DFT results

ScCuAgSe₃ (space group No. 63) / r²SCAN+rVV10 / formation energy from the elements -0.82 eV per atom
AlCoTeO₆ (space group No. 15) / r²SCAN+U / Co spin moment magnitude (with SOC) 3.08 μ_B
TiSrK₂O₄ (space group No. 31) / r2SCAN / K 3p orbital occupancy per atom 6.0 / occupied K 3p band centre relative to the VBM -11.86 eV / Ti 3d orbital occupancy per atom 2.1 / occupied Ti 3d band centre relative to the VBM -1.72 eV / O 2p orbital occupancy per atom 5.1 / occupied O 2p band centre relative to the VBM -1.10 eV
Sc2Cu2In (space group P4/mbm) / r2SCAN / absorptive part of the interband relative permittivity at 0.5 eV 37 / absorptive part of the interband relative permittivity at 0.75 eV 35 / absorptive part of the interband relative permittivity at 1 eV 35 / absorptive part of the interband relative permittivity at 1.25 eV 24 / absorptive part of the interband relative permittivity at 1.5 eV 16 / absorptive part of the interband relative permittivity at 2 eV 15
Ni₂LaGeP (space group No. 129) / r2SCAN (remark: metallic, and in good metals electrons carry most of the heat) / K/G 1.89 / longitudinal sound velocity 5.55 km s⁻¹ / transverse speed of sound 3.09 km s⁻¹ / average elastic wave velocity v_m 3.44 km s⁻¹ / Debye temperature 406 K / minimum lattice contribution to the thermal conductivity 1.0 W/m·K [measured: Ni2LaGeP (alloy, I4/mmm): Debye temperature = 369 K (calorimetric, T^3 term of heat capacity)]
V₂O₃F₃ (space group No. 1) / r²SCAN+U / volume per atom 12.4 Å3/atom
V₂Se₃ (space group No. 1) / r2SCAN / electron density-of-states effective mass 3.1 mₑ / conduction-band effective DOS at 300 K 1.3e+20 cm^-3 / separation between the lowest conduction band and the next one of the same spin 0.06 eV / E_CBM(opposite spin) − E_CBM 0.53 eV / hole mass 4.7 mₑ / valence-band density-of-states effective mass 4.2 mₑ
Ti2PS2 (space group R-3m) / r²SCAN+rVV10 / avg. Bader charge (Ti) 1.69 e / avg. Bader charge (P) -1.52 e / avg. Bader charge (S) -0.93 e
Sc₅GeTe₅ (space group No. 12) / r²SCAN+rVV10 / formation energy from the elements -1.35 eV per atom
NaScSe₂O₆ (space group No. 62) / r²SCAN shifted to the HSE06 gap / static index of refraction (electronic only) 1.82 / optical permittivity ε_opt 3.32 / real part of the complex refractive index at 589 nm 1.86 / Δn(λ → ∞) 0.110 / birefringence at 589 nm 0.120 / reciprocal dispersive power 36
ZnMn₂(PO₄)₂·H₂O (space group No. 14) / r²SCAN+U shifted to the HSE06 gap / RI at 589 nm (almost normal to the bc plane) 1.67 / index of refraction for b-polarized light (589 nm) 1.69 / index of refraction at 589 nm for light polarized 5° from the c-axis 1.70
BiRuTe (space group P21/c) / r2SCAN / bandgap pressure coefficient α_P 6.9 meV/GPa / theoretical dE_g/d ln V -0.74 eV / theoretical slope of the minimum direct gap vs. ln(V/V_0) -1.70 eV / K 106 GPa
K2CaCuCl5 (space group Cmc21) / r²SCAN+rVV10 shifted to the HSE06 gap / index of refraction along a at a wavelength of 589 nm 1.73 / index of refraction for b-polarized light (589 nm) 1.69 / index of refraction for c-polarized light (589 nm) 1.70
Au₃MgBa₂Sb₄ (space group No. 115), 121Sb Mössbauer spectrum / r²SCAN+rVV10 / mean isomer shift δ with respect to InSb -0.38 mm/s
NpPaK₂S₄ (space group No. 10) / r²SCAN+rVV10 / avg. Bader charge (K) 0.79 e / avg. Bader charge (Pa) 2.05 e / avg. Bader charge (Np) 1.79 e / avg. Bader charge (S) -1.36 e
Sn₂Rh₂Sc (space group No. 59) / r2SCAN / CIELAB lightness L* 73 / CIE a* 1 / CIE b* 3 / C* (CIELAB color) 3